In3AsS2 [Immm], in the Sc3AsS2 lattice
functional: HSE06
calculated energy gap: 0.0 eV

RbBa2TaO5 [Immm], -1.6% (010) biaxial strain
functional: evGW0@PBEsol
calculated energy gap: 5.0 eV

InGeGaTe3 [Fmm2]
functional: HSE06
calculated energy gap: 0.0 eV

InGa2TeSe2 [P3m1]
functional: TASK
calculated energy gap: 1.0 eV

MgZnGa [I4mm]
functional: r2SCAN
calculated energy gap: 0.0 eV

Ga3In2As4Sb [Cm]
functional: HSE06
calculated energy gap: 0.6 eV

InGa4P2As3 [R3m], +1.2% biaxial strain in the (0001) plane
functional: r2SCANh
calculated energy gap: 1.4 eV

double perovskite La2FeCoO6 [R-3]
functional: PBEsol
calculated energy gap: 0.1 eV

Cs2AgGaCl6 [Fm-3m]
functional: evGW0@r2SCAN
calculated energy gap: 3.2 eV

Rb4HgP2 [R-3m]
functional: HSE06
calculated energy gap: 1.3 eV

ZrPdSn [F-43m]
functional: evGW@r2SCAN
calculated energy gap: 0.9 eV

YSeF [P-6m2]
functional: r2SCAN+D3(BJ)
calculated energy gap: 1.9 eV

In2S3 [R-3c]
functional: GW (G0W0 from LDA)
calculated energy gap: 1.2 eV
experiment: In2S3 (I41/amd): band gap = 2.1 eV

Nb4WMo3 [P4/mmm]
functional: HISS
calculated energy gap: 0.0 eV

SnAs [C2/m]
functional: HISS
calculated energy gap: 0.7 eV

Mg3Cd2Se5 [I-4m2]
functional: HSE06
calculated energy gap: 2.5 eV

Ta2O5 [Pmmn], -0.8% (100) biaxial strain
functional: HSE06
remark: doubtful: the cell's symmetry or starting geometry may have kept it from a lower structure
calculated energy gap: 3.6 eV
experiment: unstrained Ta2O5 (phase not stated): band gap = 4.2 eV (300 K)

scheelite-type ScVO4 [I41/a], +1.5% (001) biaxial strain
functional: vdW-DF2
calculated energy gap: 2.2 eV
experiment: unstrained ScVO4 (I41/amd): optical gap = 3.49 eV (77 K, lowest band of the luminescence excitation spectrum)

YCuZnAl [R3m]
functional: HSE06
calculated energy gap: 0.0 eV

Zr3TiF8 [R3m]
functional: DD-PBE0
calculated energy gap: 2.3 eV

Zr2TaB6 [P6/mmm]
functional: HSE06
calculated energy gap: 0.0 eV

Sr2Cu [Pnnm]
functional: HISS
calculated energy gap: 0.0 eV

Sr4ZnS5 [I4/mmm]
functional: r2SCANh
calculated energy gap: 2.6 eV

SrLa2SnO6 [R3]
functional: DD-r2SCANH
calculated energy gap: 6.2 eV

CaAuGa6 [P4/mmm]
functional: HSE06
calculated energy gap: 0.0 eV

Bi2AsS [R-3m]
functional: WC
calculated energy gap: 0.0 eV

K2PtS2 [Cmc21]
functional: r2SCAN
calculated energy gap: 1.5 eV

LaZrSi [P4/nmm]
functional: HSE06
calculated energy gap: 0.0 eV

Fe2Si [P-3m1], +1% biaxial strain in the (0001) plane
functional: r2SCAN
calculated energy gap: 0.0 eV

Cs2Pb2Cl5Br [Amm2]
functional: B3LYP
calculated energy gap: 3.4 eV

γ-InSe, +3.38% [1-100]/[11-20] shear strain
functional: vdW-DF2
calculated energy gap: 0.2 eV
experiment: unstrained InSe (rhombohedral, R3m): band gap = 1.32 eV (indirect)

Al5PBi2Sb2 [R3m], +1.6% (0001) biaxial strain, out-of-plane dimension fixed
functional: HSE06
calculated energy gap: 0.3 eV